rSCAN run on Pt₃SrSi₂ (#191) finished: volume = 17.8 Å³/atom
optB86b-vdW run on delta3-molybdenum mononitride finished: volume = 10.0 Å³/atom [measured: volume 10.01 Å³/atom (diffraction)]
PET-OMat-S (machine-learned potential) run on CaCdVO4 (Cm) finished: volume = 14.3 Å³/atom
HSE12s run on V₄NbTi (#216) finished: volume = 14.5 Å³/atom
r2SCAN run on Li₂CN₂ (lithium cyanamide) (#139) finished: volume = 11.8 Å³/atom [measured: volume 11.78 Å³/atom (diffraction)]
HSEsol run on ZnPtNiTa (#22) finished: volume = 14.0 Å³/atom
HSE06 run on AlHg₂NaS₄ (#121) finished: volume = 24.3 Å³/atom
HSE06 run on V₃Ta₂ (#69), P = 4 GPa finished: volume = 14.9 Å³/atom
PET-OMAD-S+D3(BJ) (machine-learned potential) run on MgZn2S3 (P31m) finished: volume = 19.7 Å³/atom
HSE06 run on Ta₂NbC₃ (#12) finished: volume = 11.0 Å³/atom
HSE06 run on Al₃InAs₂Sb₂ (#160), P = 6 GPa finished: volume = 25.3 Å³/atom
PET-OMAD-S (machine-learned potential) run on PbGe₃ (#12) finished: volume = 27.1 Å³/atom